Simulation summary

We ran r2SCANh on the point defect V_Se^{×} in orthorhombic Ba1 S1 Se1 (No. 63) (30-site supercell) and found that its theoretical largest gap near EF is 2.187 eV and its theoretical ε(lowest unoccupied) − ε(highest occupied) is 2.187 eV.

When Ag substituting for Mg in MgC2 (P42/mnm) (1 in 16) is calculated with HSE06 hybrid DFT (remark: doubtful), the theoretical largest gap near EF is 1.542 eV.

We ran DFT (PBEsol) on the point defect Ac_Y^{×} in monoclinic Ac1 Na2 Se4 Y1 (No. 10) (32-site supercell) and found that its theoretical largest gap near EF is 1.963 eV and its theoretical ε(lowest unoccupied) − ε(highest occupied) is 1.963 eV.

We ran r2SCAN meta-GGA on Si substituting for As (site 3 of 3) in In6AlPAs6 (Imm2) (1 in 12) (remark: doubtful) and found that its theoretical largest gap near EF is 0.226 eV.

When the point defect H_i^{×} in cubic H1 K1 (No. 225) (32-site supercell) is calculated with DFT (PBEsol), the theoretical largest gap near EF is 2.319 eV and the theoretical ε(lowest unoccupied) − ε(highest occupied) is 0.620 eV.

When the point defect Ge_Sn^{×} (next to 4 Ge) in orthorhombic Ge2 Si1 Sn1 (No. 38) (32-site supercell) is calculated with HSE12, the theoretical largest gap near EF is 0.646 eV and the theoretical ε(lowest unoccupied) − ε(highest occupied) is 0.646 eV.

We ran r2SCAN+rVV10 on a neutral Te vacancy (site 2 of 3) in WMo2Te6 (P-6m2) (36-atom cell) and found that its theoretical largest gap near EF is 0.232 eV and its theoretical ε(lowest unoccupied) − ε(highest occupied) is 0.232 eV.

We ran LC-ωPBE on the point defect V_Se^{×} (next to 1 Cd and 3 Zn) in rhombohedral Cd3 Se7 Zn4 (No. 146) (28-site supercell) and found that its theoretical largest gap near EF is 6.228 eV and its theoretical ε(lowest unoccupied) − ε(highest occupied) is 6.228 eV.

When the point defect Se_At in rhombohedral Ag1 At1 Ca2 O6 (No. 146) (1/4 substitution) is calculated with HSE06 hybrid DFT, the theoretical largest gap near EF is 2.113 eV.

We ran r2SCAN meta-GGA on rhombohedral Be1 Se1 Te1 Zn1 (No. 160) and found that its theoretical largest gap near EF is 1.935 eV and its theoretical ε(lowest unoccupied) − ε(highest occupied) is 1.935 eV.

We ran HSE06 hybrid DFT on the point defect Cd_Mg^{×} (site 3 of 3) in monoclinic Cd1 Mg3 Te6 Zn2 (No. 8) (36-site supercell) and found that its theoretical largest gap near EF is 2.285 eV and its theoretical ε(lowest unoccupied) − ε(highest occupied) is 2.285 eV.

When the point defect As_Se (site 5 of 6) in trigonal Cd1 Mg1 Se2 (No. 156) (1/24 substitution) is calculated with M05, the theoretical largest gap near EF is 1.629 eV, the theoretical ε(lowest unoccupied) − ε(highest occupied) is 0.000 eV, the total spin moment per cell is 1 μB and the maximum spin magnetic moment on a single atom is 0.335 μB.

We ran HSE06 hybrid DFT on K2TlCl3 (Immm) and found that its theoretical largest gap near EF is 4.924 eV and its theoretical ε(lowest unoccupied) − ε(highest occupied) is 4.924 eV.

When the point defect V_Cu^{×} in a sheet of Cl6 Cu2 Mo1 (36-site supercell) is calculated with HSE06 hybrid DFT, the theoretical largest gap near EF is 0.639 eV, the theoretical ε(lowest unoccupied) − ε(highest occupied) is 0.424 eV, the total spin moment per cell is 7 μB and the maximum spin magnetic moment on a single atom is 1.631 μB.

We ran Hartree-Fock on monoclinic O5 Pd1 Te2 (No. 15) (remark: doubtful: the cell isn't fully relaxed) and found that its theoretical largest gap near EF is 12.05 eV and its theoretical ε(lowest unoccupied) − ε(highest occupied) is 12.05 eV.

We ran DFT-LDA on rhombohedral S3 Se2 Zn5 (No. 160) and found that its theoretical largest gap near EF is 1.209 eV and its theoretical ε(lowest unoccupied) − ε(highest occupied) is 1.209 eV.

We ran HSE12 on β-Ga2O3 and found that its theoretical largest gap near EF is 4.801 eV and its theoretical ε(lowest unoccupied) − ε(highest occupied) is 4.801 eV. As measured, Ga2O3 (C2/m) has a band gap of 4.8 eV (approximate).

We ran HSE06 hybrid DFT on the point defect Lu_Mg in normal spinel MgAl2O4 (1/8 substitution) and found that its theoretical largest gap near EF is 6.678 eV and its theoretical ε(lowest unoccupied) − ε(highest occupied) is 0.000 eV.

When Ir substituting for As in CaIn2As2O7 (R32) (1 in 6) is calculated with HSE06 hybrid DFT, the theoretical largest gap near EF is 2.991 eV and the theoretical ε(lowest unoccupied) − ε(highest occupied) is 2.991 eV.

We ran HSE06 hybrid DFT on the point defect P_S in monoclinic B2 Cu2 S1 Se3 (No. 5) (1/4 substitution) and found that its theoretical largest gap near EF is 1.574 eV, its theoretical ε(lowest unoccupied) − ε(highest occupied) is 0.383 eV, its total spin moment per cell is 1 μB and its maximum spin magnetic moment on a single atom is 0.161 μB.

We ran CAM-B3LYP on the point defect Cd_Zr in zircon-type ZrSiO4 (1/6 substitution) (remark: doubtful: the cell isn't fully relaxed) and found that its theoretical largest gap near EF is 5.547 eV, its total spin moment per cell is 2 μB and its maximum spin magnetic moment on a single atom is 0.380 μB. Experiment gives undoped ZrSiO4 (body-centred tetragonal, I41/amd) a band gap of 6.5 eV (approximate).

We ran DD-r2SCANH on tetragonal Cd2 Se4 Sn1 (No. 82) and found that its theoretical largest gap near EF is 2.102 eV and its theoretical ε(lowest unoccupied) − ε(highest occupied) is 2.102 eV.

When BeAg2SiSe4 (I-4) is calculated with HSE06 hybrid DFT, the theoretical largest gap near EF is 2.492 eV and the theoretical ε(lowest unoccupied) − ε(highest occupied) is 2.492 eV.

We ran HSE06 hybrid DFT on the point defect Co_Sn in ilmenite ZnSnO3 (1/8 substitution) (remark: doubtful) and found that its theoretical largest gap near EF is 2.129 eV. Experiment gives undoped ZnSnO3 (R-3) a band gap of 3.7 eV (powder, optical absorption).

We ran HSE06 hybrid DFT on the point defect C_Ge in orthorhombic Ge1 Si11 (No. 21) (1/4 substitution) and found that its theoretical largest gap near EF is 1.106 eV and its theoretical ε(lowest unoccupied) − ε(highest occupied) is 1.106 eV.

We ran HSE06 hybrid DFT on the point defect P_Ga^{×} (site 4 of 6) in rhombohedral As4 Ga6 In1 P3 (No. 160) (42-site supercell) (remark: doubtful) and found that its theoretical largest gap near EF is 0.461 eV.

When S substituting for O (next to 4 Y) in Y6MoO12 (R-3) (1 in 36) is calculated with r2SCAN0, the theoretical largest gap near EF is 3.596 eV and the theoretical ε(lowest unoccupied) − ε(highest occupied) is 3.596 eV.

When the point defect Ti_La in orthorhombic C1 F1 La1 N2 (No. 63) (1/6 substitution) is calculated with r2SCAN meta-GGA (remark: doubtful), the theoretical largest gap near EF is 1.088 eV.

When the point defect V_F^{×} (next to 1 Mg and 1 Mn) in triclinic F2 Mg1 Mn2 O8 P2 (No. 1) (30-site supercell) is calculated with r2SCAN meta-GGA (remark: doubtful), the theoretical largest gap near EF is 0.880 eV.

When the point defect V_Cl^{×} in hexagonal Ca2 Cl1 N1 (No. 194) (32-site supercell) is calculated with r2SCAN+D4, the theoretical largest gap near EF is 0.684 eV and the theoretical ε(lowest unoccupied) − ε(highest occupied) is 0.515 eV.

When trigonal Al5 As4 Ga1 P2 (No. 156) is calculated with HSE06 hybrid DFT, the theoretical largest gap near EF is 1.984 eV and the theoretical ε(lowest unoccupied) − ε(highest occupied) is 1.984 eV.

When La2Zr2O7 (Fd-3m) is calculated with AM05, the theoretical largest gap near EF is 4.005 eV and the theoretical ε(lowest unoccupied) − ε(highest occupied) is 4.005 eV.